Calculated properties

When InZnScO4 in R3m, no. 160 is calculated with r2SCANh, the computed Eg (direct) is 3.203 eV.
We ran Stillinger-Weber (force field) on wurtzite CdS in P63mc (-2.4% biaxial strain in the (0001) plane) and found that its lowest optical phonon frequency at Γ (imaginary shown as negative) is 97.26 cm-1.
We ran MACE-MPA-0 (machine-learned potential) on InBNSb in P3m1 and found that its lowest optical phonon frequency at Γ (imaginary shown as negative) is 63.58 cm-1.
When NdOI in P4/nmm, no. 129 (at 8 GPa) is calculated with PBE+D3(BJ), the unit-cell edge length a is 4.019 Å, the c lattice constant is 7.479 Å, the ρ_calc is 7.893 g/cc, the mean nearest-neighbour (NN) spacing is 2.618 Å, the shortest O–neighbor distance in the first coordination shell is 2.302 Å and the maximum distance from O to its first-shell neighbors is 2.302 Å. In the lab, NdOI (P4/nmm) at ambient pressure shows a = 4.051, c = 9.172 Å.
We ran MACE-MPA-0 (machine-learned potential) on Cd3SSeTe in Imm2 and found that its formation energy from the elements is -0.57 eV per atom.
We ran DFT (r2SCAN) on Ru5Nb2Ta2Ti in P4/mmm, no. 123 ((001) biaxial strain, ε = -1.5%) and found that its electronic DOS in a window of about ±0.2 eV centered on the Fermi energy is 0.787 states/eV per atom, its strain energy Es is 8.871 meV atom⁻¹ and its mean in-plane normal stress in the tension-positive convention is -6.147 GPa.
When PbCsIClBr in Pmmm, no. 47 (+1.5% [010]/[100] shear strain) is calculated with HSE06@PBE, the computed energy gap is 1.90 eV.
When a 2D sheet of NbCrSe4 (+2.4% in-plane biaxial strain) is calculated with PW91, the electronic DOS in a window of about ±0.2 eV centered on the Fermi energy is 0.246 states/eV per atom, the spin polarisation near the Fermi level is 37.74 %, the maximum spin magnetic moment on a single atom is 2.586 μ_B, the strain energy Es is 6.610 meV atom⁻¹ and the mean in-plane 2D stress (positive = tensile) is 1.197 N/m.
When Pb4SnC3Ge2 in P3m1, no. 156 is calculated with DFT (PBEsol), the electronic DOS in a window of about ±0.2 eV centered on the Fermi energy is 0.412 states/eV per atom.
When VNb3TaN5 in R3m, no. 160 is calculated with DFT (PBEsol), the electronic DOS in a window of about ±0.2 eV centered on the Fermi energy is 0.529 states/eV per atom.
We ran DFT (PBEsol) on a 2D sheet of Ge2PBr (-1% in-plane biaxial strain) and found that its lowest optical phonon frequency at Γ (imaginary shown as negative) is 43.69 cm-1.
We ran hybrid DFT (HSE06) on lutetium tantalate in Pc, no. 7 and found that its computed energy gap is 5.32 eV.